Simulation summary

GFN1-xTB (tight binding) predicts that AlB<sub>3</sub>N<sub>3</sub>P (space group P3m1, no. 156) has a D(E) averaged from about 0.2 eV below to about 0.2 eV above E<sub>F</sub> of 0.059 states/eV per atom.
rev-vdW-DF2 predicts that PbSeSnTe (space group R3m, no. 160) (-2.4% [0001] uniaxial strain) has a cell parameter a of 4.471 Å, a lattice constant c of 21.18 Å, a crystallographic density D<sub>x</sub> of 7.233 g/cc, a mean nearest-neighbour distance of 3.079 Å, a distance from tin to the closest atom in its first coordination shell of 3.028 Å and a d<sub>max</sub> from Sn to its first coordination shell of 3.170 Å.
DFT (PBE) gives InMn<sub>2</sub>Ni<sub>4</sub>Sb (space group R-3m, no. 166) (biaxial ε<sub>∥</sub> = +0.5%, (0001) plane) a D(E) averaged from about 0.2 eV below to about 0.2 eV above E<sub>F</sub> of 0.643 states/eV per atom, a spin polarisation of the electronic states near the Fermi level of -27.70 %, a largest local magnetic moment (spin contribution) of 3.617 μB, a total energy per atom referenced to zero strain of 0.537 meV atom⁻¹ and an average in-plane stress (σ<sub>xx</sub> + σ<sub>yy</sub>)/2 (tensile > 0) of 1.305 GPa.
revPBE predicts that CuNi<sub>2</sub>Zn (space group Fm-3m, no. 225) has an average Fermi velocity of 5.525 10⁵ m/s.
DFT (PBEsol) predicts that YLuAl2O6 (space group P-3m1) (-2% biaxial strain in the (10-10) plane) has a directional harmonic mean hole mass ⟨1/m<sub>h</sub>*⟩⁻¹ of 1.203 m_0, a total energy per atom referenced to zero strain of 8.875 meV atom⁻¹ and an average in-plane stress (σ<sub>xx</sub> + σ<sub>yy</sub>)/2 (tensile > 0) of -6.039 GPa.
DFT (PBE) gives AlGaIn2O6 (space group #146) an effective mass of electrons of 0.22 m_0.
DFT (PBEsol) gives LuMnRh<sub>2</sub> (space group Fm-3m, no. 225) a Debye temperature from elastic constants of 296.3 K.
DFT (PBE) gives Ti3MoCo2 (space group Fmm2) (+3% uniaxial strain along [100], other dimensions held) a theoretical bandgap energy of 0.00 eV.
HSE06@PBE predicts that As2Se3 (space group C2/m) (+1.5% biaxial strain in the (100) plane) has a theoretical lowest direct bandgap of 1.064 eV. When unstrained As2Se3 (phase not stated) is measured, the smallest direct gap is 2.2 eV (single crystal, optical absorption and photoconduction).
SCAN gives ZnGeNAs (space group P3m1) (at 7.5 GPa) a D(E) averaged from about 0.2 eV below to about 0.2 eV above E<sub>F</sub> of 0.474 states/eV per atom.
DFT (PBE) gives MoTaTiW (space group Pmmn, no. 59) (-1.5% [100] uniaxial strain) a D(E) averaged from about 0.2 eV below to about 0.2 eV above E<sub>F</sub> of 0.998 states/eV per atom.
PBE+D3 gives ordered Ga<sub>0.25</sub>Al<sub>0.75</sub>N (space group P-43m, no. 215) a theoretical bandgap energy of 3.47 eV. As measured, Ga0.25Al0.75N (alloy, wurtzite, P63mc) has a band gap of 5.25 eV (film, 300 K, deep-UV photoluminescence).